{"compound": "Bi2 Cr1 In1 O6", "space_group": "R3, #146", "method": "DFT-HSE06", "largest spin moment on one atom [μB]": 2.616}
{"compound": "Cd3HgMn2Te6", "space_group": "P3m1", "system": "on the lattice of Cd3HgZn2Te6", "method": "r2SCAN+rVV10", "largest spin moment on one atom [μB]": 4.538}
{"compound": "Be1 Hg1 Mn1 Te3", "space_group": "Imm2, #44", "method": "DFT-HSE06", "remark": "not the ground state", "largest spin moment on one atom [μB]": 4.631}
{"compound": "Cs3 Cu1 F6", "space_group": "P1̄, #2", "system": "at 2 GPa", "method": "DFT-r2SCAN", "largest spin moment on one atom [μB]": 1.226}
{"compound": "Cd1 Mn2 O6 Sn1", "space_group": "R3, #146", "method": "LAK", "largest spin moment on one atom [μB]": 4.446}
{"compound": "xenotime-type gadolinium arsenate", "system": "+3.38% shear strain between [110] and [001]", "method": "SOGGA11", "largest spin moment on one atom [μB]": 6.784, "energy relative to the unstrained cell [meV/atom]": 1.717, "shear stress [GPa]": 1.076}
{"compound": "Ba1 Fe1 O6 Se1", "space_group": "P312, #149", "method": "DFT-HSE06", "largest spin moment on one atom [μB]": 1.914}
{"compound": "MnSb2O6", "space_group": "P-31m", "method": "DFT-r2SCAN", "largest spin moment on one atom [μB]": 4.490, "measured": "MnSb2O6 (P321): ordered moment 4.6 μB (for Mn, at 2.6 K, by neutron diffraction, on a powder)"}
{"compound": "oxygen", "space_group": "P4₂/mnm, #136", "system": "at 1.5 GPa", "method": "mTASK", "largest spin moment on one atom [μB]": 0.849}
{"compound": "FeCuC5N6O", "space_group": "I4mm", "system": "-1.2% biaxial strain in the (001) plane", "method": "DSH", "largest spin moment on one atom [μB]": 1.116}
{"compound": "rhombohedral europium oxyfluoride", "method": "HISS", "largest spin moment on one atom [μB]": 5.949}
{"compound": "F6 Ge2 Ni1", "space_group": "P3̄, #147", "method": "DFT (LDA)", "largest spin moment on one atom [μB]": 1.635, "hole mass (harmonic mean over directions) [m_e]": 4.643}
{"compound": "RbCrF6", "space_group": "R-3", "system": "-1.2% biaxial strain in the (0001) plane", "method": "DFT-PBEsol", "largest spin moment on one atom [μB]": 0.882, "energy relative to the unstrained cell [meV/atom]": 0.381, "mean in-plane stress, positive in tension [GPa]": -0.363}
{"compound": "CuCrO2", "space_group": "Cmcm", "method": "B3PW91", "largest spin moment on one atom [μB]": 2.821, "measured": "CuCrO2 (R-3m): ordered moment 2.8 μB (for Cr, give or take 0.2, the largest moment of an elliptical helix, at 5 K, by neutron diffraction, on a single crystal)"}
{"compound": "Br5 Mo1 Na2 O1", "space_group": "I4mm, #107", "method": "mBEEF", "remark": "not the ground state; doubtful: it relaxed to a cell whose proportions differ from the given one's by over 8%", "largest spin moment on one atom [μB]": 0.959}
{"compound": "dicesium hexachloroplutonate", "space_group": "P3̄m1, #164", "method": "DFT-PBEsol", "largest spin moment on one atom [μB]": 3.954}
{"compound": "BeMn3Te4", "space_group": "P3m1", "system": "on the lattice of BeCd3Te4", "method": "DFT-r2SCAN", "largest spin moment on one atom [μB]": 4.661}
{"compound": "Ag3 O4 U1", "space_group": "I4/mmm, #139", "method": "DFT-PBEsol", "largest spin moment on one atom [μB]": 0.580}
{"compound": "La1 Mn1 O6 Sb1", "space_group": "P312, #149", "system": "-2% biaxial strain in the (10-10) plane", "method": "DFT-PBEsol", "largest spin moment on one atom [μB]": 2.492, "energy relative to the unstrained cell [meV/atom]": 7.279, "mean in-plane stress, positive in tension [GPa]": -4.474}
{"compound": "F6 Mo1 Sr1", "space_group": "P312, #149", "system": "+1.6% biaxial strain in the (11-20) plane", "method": "HLE17", "largest spin moment on one atom [μB]": 1.790}
{"compound": "Ti3Rh", "space_group": "Fm-3m", "method": "DFT-r2SCAN", "remark": "not the ground state; doubtful", "largest spin moment on one atom [μB]": 1.493}
{"compound": "Mg1 O3 V1", "space_group": "Cmcm, #63", "method": "PBEsol+SOC", "largest spin moment on one atom [μB]": 0.992, "largest orbital moment on one atom, in size [μB]": 0.024}
{"compound": "Mn1 Pt1 Rh1 Sc1", "space_group": "F4̄3m, #216", "method": "DFT-PBEsol", "largest spin moment on one atom [μB]": 3.920}
{"compound": "Ni2 Si2 Ti1", "space_group": "P4/mbm, #127", "system": "on the lattice of MoNi2Si2", "method": "DFT-PBEsol", "remark": "doubtful", "largest spin moment on one atom [μB]": 0.134}
{"compound": "rhombohedral lanthanum ferrite", "method": "LDA+U", "largest spin moment on one atom [μB]": 4.188, "measured": "LaFeO3 (Pnma): ordered moment 4.6 μB (for Fe)"}
{"compound": "La5 Mo2 O12 Y1", "space_group": "P1, #1", "method": "DFT-PBEsol", "remark": "not the ground state; doubtful: two programs disagree under PBEsol", "largest spin moment on one atom [μB]": 1.844}
{"compound": "Mn2 O6 Zr1", "space_group": "P3̄1m, #162", "method": "AM05+U+SOC", "remark": "not the ground state", "largest spin moment on one atom [μB]": 3.049, "largest orbital moment on one atom, in size [μB]": 0.020}
{"compound": "I6 Mg2 Mn1", "space_group": "C2/m, #12", "system": "on the lattice of Mg2CaI6", "method": "DSH", "largest spin moment on one atom [μB]": 4.824}
{"compound": "Ca1 Mn2 P2", "space_group": "P3̄m1, #164", "system": "+1.5% uniaxial strain along [0001]", "method": "DFT-HSE06", "largest spin moment on one atom [μB]": 4.518, "measured": "Ca1 Mn2 P2 (P-3m1): ordered moment 4.2 μB (for Mn, give or take 0.5, at a low temperature, by neutron diffraction, on a single crystal)"}
{"compound": "Ba2 Ir1 O6 Pd1", "space_group": "Fm3̄m, #225", "method": "DFT-HSE06", "remark": "not the ground state", "largest spin moment on one atom [μB]": 1.497}
{"compound": "Fr2 I5 Mo1 O1", "space_group": "I4mm, #107", "method": "DFT-r2SCAN", "remark": "not the ground state", "largest spin moment on one atom [μB]": 0.463}
{"compound": "wolframite-type nickel molybdate", "system": "+2% biaxial strain in the (010) plane", "method": "SCAN+rVV10", "remark": "not the ground state", "largest spin moment on one atom [μB]": 1.681, "measured": "unstrained NiMoO4 (C2/m): ordered moment 1.45 μB (for Ni, 1.5 K, neutron powder diffraction)"}